Computed values

Formula  Symmetry  System  Theory  Remark  Result  measured
Mn2GaO6  Pnma  V_{O}^{0} defect  r2SCAN meta-GGA  -  total magnetic moment difference (cell with one vacancy minus perfect cell) 2 Bohr magnetons  -
Na2Ca6Mn8Si15H3O42(BO3)  P1  gap: HSE06, wavelength: 589, thickness: 500  r2SCAN+U with independent particles and HSE06's gap, where absorption reaches 1 per μm  by direct transitions alone, 0.88 eV above the indirect gap  absorption onset (α = 1 μm⁻¹) 4.98 eV  -
CdMoTeO6  P-42_1m  -  HSE06 hybrid DFT  -  calculated bandgap energy 4.39 eV  band gap = 3.59 eV (tetragonal)
BaSrSn  Pnma  (101)-oriented surface  GGA-PBEsol  -  surface formation energy 0.56 J m-2  -
tetragonal BaC2  -  -  HSE06 hybrid DFT  -  calculated bandgap energy 2.87 eV  -
Sr7Nb2O12  R32  (11-20)-oriented surface  r2SCAN meta-GGA  -  surface formation energy 0.94 J m-2  -
Ba3NiO4  R-3  -  r2SCAN+U+rVV10  -  G 36 GPa; Young modulus 95 GPa  -
InVO4  Cmcm  -  r2SCAN+U  -  cell volume per atom 13.6 A^3/atom  volume = 13.53 Å³/atom (diffraction)
Y2WO6  P4_2/mnm  -  HSE06 hybrid DFT  -  calculated direct gap E_g^dir 4.11 eV  -
Na2GeO3  Cc  He_{i} defect  r2SCAN meta-GGA  in a cell of 24 atoms  binding energy of a single interstitial He atom -0.35 eV; volume change on inserting one He atom 9.5 Å^3  -
Li9Co8Al19  P-31m  compare: mixture  PBEsol against the same mixture relaxed again  -  PBEsol decomposition energy ΔE_decomp (compound minus competing-phase mixture) 27 meV atom⁻¹  -
WZnGa2  I4/mmm  -  r2SCAN+rVV10  -  total magnetic moment per atom 0.00 Bohr magnetons per atom  -
tetragonal LaNbO4  -  (001)-oriented surface, against: InP  HSE06, as a correction to r2SCAN  -  ionization potential from the HSE06 hybrid functional 8.07 eV; EA (HSE06) 2.30 eV  -
Mg2Ti3N2  R-3m  -  r2SCAN meta-GGA  -  formation energy from the elements -1.15 eV/atom  -
HgTa2S4  R32  -  r2SCAN+rVV10  -  calculated bandgap energy 0.00 eV  -
Cu2W4O11Te2  Immm  -  r2SCAN meta-GGA  -  cell volume per atom 16.1 A^3/atom  -
TiWFe4Al2  P4/mmm  -  r2SCANh  -  cell volume per atom 11.9 A^3/atom  -
Mg3In28CrN32  P3m1  (01-11)-oriented surface, nonmagnetic calculation  r2SCAN meta-GGA  -  surface formation energy 1.65 J m-2  -
Sm2CdPdO6  P2_1/c  -  HSE06 hybrid DFT  4f levels left out  calculated bandgap energy 2.99 eV  -
Ba11Ca7B12N24  C2/m  -  HSE06 hybrid DFT  -  calculated bandgap energy 3.31 eV  -
LiTa3Ru4  I4/mmm  (100)-oriented surface  r2SCAN meta-GGA  -  work function φ 4.62 eV  -
Zn3MoN4  Pmn21  -  the study of doping limits (r2SCAN, against HSE06's band edges)  -  lowest Fermi level attainable by p-type doping, referenced to the VBM 0.99 eV; n-type Fermi-level pinning position below the conduction band edge 0.05 eV; lower of the n-type and p-type doping limits 0.05 eV  -
Ni4Zn3Ge  Im-3m  (211)-oriented surface, nonmagnetic calculation  r2SCAN meta-GGA  -  surface formation energy 1.60 J m-2  -
BaO  P63/mmc  -  r2SCAN meta-GGA  -  electron effective mass for density of states calculations 1.41 m₀; hole density-of-states effective mass 3.06 m₀; minimum interband spacing to the next-higher band over near-edge electron states 0.60 eV; lightest principal electron mass 0.58 m₀; electron effective mass in the heaviest direction 0.65 m₀; magnitude of the exchange splitting of the conduction band edge 0.00 eV  BaO (phase not stated): electron mass = 0.86 m_e (500 to 700 K, polaron, Hall mobility)